[hybrid DFT (HSE06)] ZnCd3O4 (space group P-43m): calculated lowest direct bandgap = 1.214 eV; vs measured: ZnCd3O4 (alloy, Fm-3m): optical gap = 2.8 eV
[DFT (LDA)] M'-YTaO4 (space group P2/c): calculated lowest direct bandgap = 4.342 eV; vs measured: YTaO4 (C2/c): optical gap = 5.0 eV (single crystal, absorption edge from Tauc plots of polarized transmittance)
[HSE06@PBE] GeZrO3 (space group Amm2): calculated lowest direct bandgap = 4.174 eV
[DFT-PBEsol] PbSnCl4 (space group R-3m), -1.2% biaxial strain in the (11-20) plane: calculated lowest direct bandgap = 3.021 eV
[DFT-PBEsol] GaAlN2 (space group P3m1): calculated lowest direct bandgap = 2.508 eV
[HSE06@PBE] GaAl2PAs2 (space group Imm2): calculated lowest direct bandgap = 2.308 eV
[DFT-PBE] Ga2AlN3 (space group Imm2): calculated lowest direct bandgap = 2.280 eV; vs measured: Ga2AlN3 (alloy, P63mc): band gap = 4.09 eV (film, photoluminescence peak)
[r2SCAN+rVV10] Y2HfGeO7 (space group Cm), external pressure of 10 GPa: calculated lowest direct bandgap = 3.276 eV
[hybrid DFT (HSE06)] tetragonal rutile SnO2: calculated lowest direct bandgap = 2.656 eV; vs measured: band gap = 3.47 eV (298 K)
[HSE06+D3(BJ)] Na3AsSe4 (space group I-43m): calculated lowest direct bandgap = 1.354 eV
[HSE06@PBE] Rb2SiF6 (space group Fm-3m): calculated lowest direct bandgap = 9.588 eV
[hybrid DFT (HSE06)] BiAlO3 (space group R3m): calculated lowest direct bandgap = 4.170 eV